formula & symmetry & functional & calculated band gap [eV] & experiment \\
\hline
La2N2S & C2/m & HSE06 & 0.53 & - \\
Mg4CdS5 & I-4m2 & HSE06 & 3.74 & - \\
monoclinic double perovskite strontium yttrium niobate & - & r²SCANh & 4.72 & band gap 3.9 eV (powder, diffuse reflectance) \\
AgCu2AsTe4 & I-42m & r2SCAN & 0.00 & - \\
FeTaO4 (iron orthotantalate) & P2/c & HSE06 & 3.66 & - \\
Y2O2(O2) & C2/m & DD-RSH-CAM with spin-orbit coupling & 7.28 & - \\
BaCa3Ti4O12 & P4/mmm & r²SCANh & 3.07 & - \\
wurtzite-stannite Cu2ZnGeS4 & Pmn21 & DD-RSH-CAM with spin-orbit coupling & 2.29 & band gap 2.04 eV (orthorhombic) \\
SrZn2O3 & Immm & r2SCAN & 1.86 & - \\
Cd2SbBr & I-42d & HSE06 & 1.20 & - \\
Ba3SrNb2O9 & P63/m & HSE06 & 5.32 & - \\
Ba3Sc4O9 & R-3 & G0W0 with spin-orbit coupling & 5.74 & - \\
three-layer Aurivillius La2Bi2Ti3O12 & - & HSE06 & 3.71 & - \\
HfSnO4 & Cmmm & r²SCANh & 4.01 & - \\
Zn3MoN4 & Pmn21 & DD-r²SCANH with spin-orbit coupling & 3.45 & - \\
Sc4GeS2 & R-3m & r²SCAN+rVV10 & 0.00 & - \\
LaPN2 & C2/c & HSE06 & 1.82 & - \\
CaNb4O6 & P4/mmm & r2SCAN & 0.00 & - \\
BiSb3O9 & P21/m & HSE06 & 3.75 & - \\
γ-trimeric sulfur trioxide & - & HSE06 with spin-orbit coupling & 7.44 & - \\
double perovskite Cs2NaBiBr6 & - & HSE06 & 3.87 & - \\
W2Fe3Si & P63/mmc & r2SCAN & 0.00 & - \\
Pd2AgAu & R3m & r2SCAN & 0.00 & - \\
Y4Ga2O9 & P21/c & HSE06 & 5.33 & - \\
monoclinic InVO4 & C2/m & DD-r²SCANH with spin-orbit coupling & 5.69 & - \\
Tl4Nb2O7 & P-3m1 & HSE06 & 3.20 & - \\
Mg2HgSe3 & Cmc21 & r2SCAN & 1.88 & - \\
ScCrO4 & Cmmm & r²SCAN+U & 0.00 & - \\
Bi3ScSe6 & P21/m & HSE06 & 1.18 & - \\
CaHgZn2S4 & I-42m & r2SCAN & 2.01 & - \\
RbCd(SCN)3 & P21/c & HSE06 & 4.44 & - \\
CuAlSeS & Cc & DD-r²SCANH with spin-orbit coupling & 3.04 & - \\